Simulation summary

formula, space group, system, method, volume per atom [A^3/atom], observed
FeSn8, P-62m, -, HSE06 hybrid DFT, 25, -
CoPd5, R32, at 6 GPa, DFT-LDA, 13, -
R-Nb2O5, C2/m, -1.5% biaxial strain in the (100) plane, r2SCAN meta-GGA, 14, unstrained Nb2O5 (C2/m): volume 14.64 Å³/atom (diffraction)
Pb3CdSe4, Amm2, at 2 GPa, r²SCAN+rVV10, 26, -